{"compound": "La3YS4", "space_group": "Pm-3m", "method": "PET-OMAD-S (machine-learned potential)", "transverse speed of sound in a polycrystal [km/s]": 2.305, "elastic Debye temperature [K]": 268.7}
{"compound": "rock salt barium telluride", "system": "-1.5% axial strain in the [110] direction", "method": "MACE-MPA-0 (machine-learned potential)", "volume [Å³ per atom]": 44, "measured": "unstrained BaTe (Fm-3m): volume 42.62 Å³/atom (diffraction)"}
{"compound": "half-Heusler ScPtSb", "method": "PET-OMAD-S (machine-learned potential)", "remark": "without LO-TO splitting", "top optical phonon [cm⁻¹]": 226}
{"compound": "HgZnS2", "space_group": "P63mc", "method": "PBEsol", "hole mass (harmonic mean over directions) [m_e]": 0.162, "shear modulus (Hill average) [GPa]": 22.67, "Young's modulus (Hill average) [GPa]": 61.09, "elastic constant C11 [GPa]": 92.42, "elastic constant C12 [GPa]": 51.19}
{"compound": "ordered RbBr₀.₇₅Cl₀.₂₅", "space_group": "Pm3̄m, cubic", "method": "PBEsol", "static permittivity": 6, "measured": "RbBr0.75Cl0.25 (alloy, Fm-3m): static permittivity 5.08 (single crystal, 298 K)"}
{"compound": "L12 Ag3Au", "space_group": "Pm-3m", "method": "PBEsol", "density [g/cm³]": 12.97, "mean distance to the nearest neighbour [Å]": 2.867, "lattice constant a [Å]": 4.055, "mean distance from the Au site to its 12 nearest neighbours [Å]": 2.867}
{"compound": "tetragonal PbTiO3", "space_group": "P4mm", "system": "at 20 GPa", "method": "PBEsol", "volume [Å³ per atom]": 11, "measured": "PbTiO3 (P4mm) at ambient pressure: volume 12.66 Å³/atom (90 K, diffraction)"}
{"compound": "Tl2SiF6", "space_group": "Fm-3m", "method": "HSE06@PBE", "calculated band gap [eV]": 6.0}
{"compound": "rutile-type rhodium dioxide", "system": "at a pressure of 3 GPa", "method": "PBE", "volume [Å³ per atom]": 10}
{"compound": "δ-TiH2", "space_group": "Fm-3m", "system": "-4.5% biaxial strain in the (001) plane", "method": "r2SCAN", "resistivity from phonons at 300 K (in the basal plane) [μΩ cm]": 11.79, "resistivity from phonons at 300 K (along c) [μΩ cm]": 16.57, "electron-phonon coupling constant λ": 0.145, "electrons' mean free path at 300 K [nm]": 14.77, "measured": "unstrained TiH2 (Fm-3m): resistivity 71 μΩ cm (polycrystal, 298 K, AC impedance at 10 Hz)"}
{"compound": "rock-salt ScAs", "space_group": "Fm-3m", "method": "PBE", "bulk modulus [GPa]": 86}
{"compound": "hexagonal magnesium diboride", "method": "r2SCAN", "volume [Å³ per atom]": 10, "measured": "volume 9.68 Å³/atom (diffraction)"}
{"compound": "A-type yttria", "space_group": "P3̄m1, trigonal", "method": "PBEsol", "mean electron mass [electron masses]": 0.78}
{"compound": "normal spinel magnesium aluminum oxide", "method": "PBE", "mean electron mass [electron masses]": 0.37}
{"compound": "LiBSiO4", "space_group": "I-4", "system": "-0.8% biaxial strain in the (001) plane", "method": "PET-OMAD-S (machine-learned potential)", "mean lattice thermal conductivity at 300 K [W/(m K)]": 23.44, "lattice thermal conductivity across the c axis at 300 K [W/(m K)]": 23.93, "lattice thermal conductivity along the c axis at 300 K [W/(m K)]": 22.46, "mean lattice thermal conductivity at 300 K with a single isotope of each element [W/(m K)]": 23.93}
{"compound": "HfMoC", "space_group": "P3m1, trigonal", "method": "revPBE", "energy of formation [eV per atom]": -0.5}
{"compound": "fluorite-type PtGa₂", "space_group": "Fm3̄m, cubic", "system": "+2% (110) biaxial strain", "method": "PET-OMAD-S (machine-learned potential)", "energy relative to the unstrained cell [meV/atom]": 5.240, "mean in-plane stress, positive in tension [GPa]": 2.027}
{"compound": "LaZn", "space_group": "Pm3̄m, cubic", "method": "PET-OMAD-S (machine-learned potential)", "remark": "without LO-TO splitting", "top optical phonon [cm⁻¹]": 120}
{"compound": "Cu₂Ge", "space_group": "P4/nmm, tetragonal", "system": "cell parameters taken from Cu₂Sb", "method": "PBE", "density of states within about 0.2 eV of the Fermi level [states/eV per atom]": 0.414}
{"compound": "B2 ruthenium aluminide", "system": "ε_biax = +2.4% in the (001) plane, all other strains zero", "method": "PBEsol", "remark": "doubtful", "energy relative to the unstrained cell [meV/atom]": 22.02}
{"compound": "Sc₃BTl", "space_group": "Pm3̄m, cubic", "method": "PBEsol", "density of states within about 0.2 eV of the Fermi level [states/eV per atom]": 1.023, "shear modulus (Hill average) [GPa]": 57.54, "Young's modulus (Hill average) [GPa]": 139.9, "elastic constant C11 [GPa]": 171.0, "elastic constant C12 [GPa]": 37.31, "elastic constant C44 [GPa]": 52.06}
{"compound": "HfSiC₂", "space_group": "P3m1, trigonal", "method": "PBEsol", "elastic constant C33 [GPa]": 235.8, "elastic constant C44 [GPa]": 43.86, "Poisson's ratio (Hill average)": 0.339, "longitudinal speed of sound in a polycrystal [km/s]": 5.860, "transverse speed of sound in a polycrystal [km/s]": 2.891, "elastic Debye temperature [K]": 410.5}
{"compound": "B2 AgCd", "method": "r2SCAN", "density of states within about 0.2 eV of the Fermi level [states/eV per atom]": 0.245, "mean Fermi velocity [10⁵ m/s]": 15.12, "Drude plasma energy (mean over directions) [eV]": 9.326, "resistivity times mean free path, ρλ (mean over directions) [10⁻¹⁶ Ω m²]": 9.023}
{"compound": "NbMo₂Al", "space_group": "P4/mmm, tetragonal", "method": "SevenNet-0 (machine-learned potential)", "remark": "doubtful: it relaxed to a cell whose proportions differ from the given one's by over 8%", "shear modulus (Hill average) [GPa]": 38.87, "Young's modulus (Hill average) [GPa]": 108.9, "elastic constant C11 [GPa]": 228.6, "elastic constant C12 [GPa]": 171.1, "elastic constant C13 [GPa]": 159.0, "elastic constant C33 [GPa]": 216.3}
{"compound": "potassium cesium antimonide", "space_group": "Fm3̄m, cubic", "system": "at a pressure of 4.5 GPa", "method": "PET-OMat-S+D3(BJ) (machine-learned potential)", "mean lattice thermal conductivity at 300 K [W/(m K)]": 1.165, "mean lattice thermal conductivity at 300 K with a single isotope of each element [W/(m K)]": 1.171}
{"compound": "ordered Ti₀.₂₅Zr₀.₇₅N", "space_group": "P4/mmm, tetragonal", "method": "WC", "density of states within about 0.2 eV of the Fermi level [states/eV per atom]": 0.359}
{"compound": "ScAlN2", "space_group": "P-4m2", "method": "GW (G0W0 from PBE)", "calculated smallest direct gap [eV]": 4.182}
{"compound": "In₃W", "space_group": "Fm3̄m, cubic", "method": "PW91", "energy of formation [eV per atom]": 0.9}
{"compound": "ZrVN", "space_group": "P4/nmm", "method": "PBE", "energy of formation [eV per atom]": -1.2}
{"compound": "InAuAgSb", "space_group": "P3m1, trigonal", "method": "PET-OMat-S (machine-learned potential)", "volume [Å³ per atom]": 24}
{"compound": "TiW₂", "space_group": "I4/mmm, tetragonal", "method": "EAM (force field)", "volume [Å³ per atom]": 16}
{"compound": "Mg₂ZnO₃", "space_group": "I4/mmm, tetragonal", "system": "+1.5% (001) biaxial strain", "method": "PBE", "mean electron mass [electron masses]": 0.29}